Simulation summary

formula; space group; case; theory; result; experimental value
CdI2-type hafnium diselenide; -; shear strain of +2.25% between the [112̄0] and [11̄00] directions; EV93; calculated smallest direct gap 1.546 eV; unstrained HfSe2 (1T, P-3m1): smallest direct gap = 2.02 eV (reflectivity)
Ca₃V₂O₈ (calcium orthovanadate); C2/m; -1.5% uniaxial deformation along [010]; GW (G0W0 from r²SCAN); calculated smallest direct gap 6.008 eV; unstrained Ca3V2O8 (R3c): optical gap = 3.55 eV (powder, UV-vis diffuse reflectance onset)
CsIF6; R-3; -; HSE06; "calculated smallest direct gap 5.437 eV; median optical transition energy E_med 10.26 eV"; -
La₃LuSc₂O₉; P3m1; -; MS0; calculated smallest direct gap 3.479 eV; -
Zn₂AlNS₂; Cmc2₁; -; LDA; calculated smallest direct gap 2.276 eV; -
GaBr₂I; C2/m; -; r²SCAN+D3(BJ); calculated smallest direct gap 2.201 eV; -
W3MoO12; I4mm; +2.4% uniaxial strain along [100]; r2SCAN; calculated smallest direct gap 0.663 eV; -
NaAlTe₂; I4̄2d; -; MN12-SX; calculated smallest direct gap 3.095 eV; -